Crystal & Space group & System & experimental value & Theory & Result \\
\hline
L10 NiFe & No. 123 & - & NiFe (alloy, Fm-3m): ordered moment 2.6 μB (for Fe, neutron diffuse scattering) & PBEsol+SOC & density of states within about 0.4 eV of the Fermi level 0.826 states/eV per atom; largest spin moment on one atom 2.561 μB; largest orbital moment on one atom, in size 0.052 μB \\
SrPt$_{3}$ & No. 166 & - & - & vdW-DF-cx & density of states within about 0.4 eV of the Fermi level 0.594 states/eV per atom \\
Mg$_{2}$Ag$_{5}$Cu & No. 55 & neutral $\mathrm{Mg_{i}}$ center, supercell size: 32 atoms & - & SCAN+rVV10 & density of states within about 0.4 eV of the Fermi level 0.261 states/eV per atom \\
Mo$_{6}$CoRh & No. 200 & - & - & HSE12s & density of states within about 0.4 eV of the Fermi level 0.671 states/eV per atom; spin polarisation near the Fermi level -3.92 %; largest spin moment on one atom 2.532 μB \\